DFT results

Within DFT (PBEsol), α-cadmium orthotellurate (+2% biaxial (001) strain at constant perpendicular cell length) (remark: doubtful) is found to have a strain energy Es of 9.210 meV per atom.
Within SevenNet-0 (machine-learned potential), HfCoNiSi2 (C2) is found to have a Voigt–Reuss–Hill shear modulus of 45.34 GPa, a VRH Young's modulus of 125.2 GPa, a maximum zone-centre vibrational frequency of the computational cell of 494.3 cm-1 and an energy difference ΔE with respect to the I-4m2 ordered configuration of -4.007 meV per atom.
Within DFT (PBE), ordered Cd0.75Zn0.25O (P-1) (C2/m ordering) is found to have an a of 3.288 angstrom, a unit cell dimension b of 5.714 angstrom, a unit-cell edge length c of 5.728 angstrom, a volumetric mass density of 7.637 g/cm³ and a ⟨dNN⟩ of 2.269 angstrom.
TaNbW2O8 (Pm) (+2% uniaxial deformation along [001]) was studied in r2SCAN meta-GGA, where its electronic DOS in a window of about ±0.4 eV centered on the Fermi energy equals 0.357 states/eV per atom, its strain energy Es equals 2.714 meV per atom and its axial stress under uniaxial loading (tensile positive) equals 3.974 GPa.
Within PET-MAD-S 1.6 (machine-learned potential), ordered Ge0.25Si0.75O2 (Immm) (+0.75% equibiaxial strain in (001)) is found to have a V/N of 8.3 Å3/atom.
Sb2Te3 (Pnma) was studied in PBE+D3(BJ), where its hole effective mass (harmonic mean over directions) equals 1.282 mₑ. Measurements on Sb2Te3 (R-3m) find a hole mass of 0.34 m_e (300 K).
P2Pd (I4/mmm) was studied in vdW-DF-C09, where its electronic DOS in a window of about ±0.2 eV centered on the Fermi energy equals 0.517 states/eV per atom and its Fermi velocity averaged over the Fermi surface equals 5.357 10⁵ m/s.
YScSi2O7 (C2) was studied in DFT (PBEsol), where its calculated min. direct gap equals 4.970 eV.
La2Sc2SnSi (I4mm) (+1% equibiaxial strain in (001)) was studied in RPBE+SOC, where its electronic DOS in a window of about ±0.2 eV centered on the Fermi energy equals 1.362 states/eV per atom.
Within DFT (PBEsol), 8H-SiC (P63mc) (+2% biaxial strain in the (0001) plane) is found to have an a of 3.141 angstrom, a unit-cell edge length c of 20.05 angstrom, a volumetric mass density of 3.109 g/cm³, a ⟨dNN⟩ of 1.893 angstrom, a shortest C–neighbor distance in the first coordination shell of 1.891 angstrom and a largest C–ligand distance in the first coordination shell of 1.916 angstrom. As measured, unstrained SiC (8H, P63mc) has a = 3.079, c = 20.147 Å (300 K). As measured, unstrained SiC (phase not stated) has a density of 3.22 g/cm³ (true density).
CrNiAs (P-62m) (+2.25% shear strain between [11-20] and [1-100]) was studied in DFT (PBE), where its electronic DOS in a window of about ±0.2 eV centered on the Fermi energy equals 0.528 states/eV per atom, its spin polarisation near the Fermi level equals 49.07 % and its largest local spin magnetic moment μ_spin equals 2.610 Bohr magnetons. In the lab, unstrained CrNiAs (P-62m) shows an ordered moment of 1.25 μB (powder, for Cr, neutron diffraction).
CdI2-type platinum diselenide (+1.5% biaxial (0001) strain at constant perpendicular cell length) was studied in DFT (PBE), where its calculated Eg equals 0.00 eV. Experimentally, PtSe2 (1T, P-3m1) has a band gap of 0.62 eV (film, bilayer, scanning tunneling spectroscopy).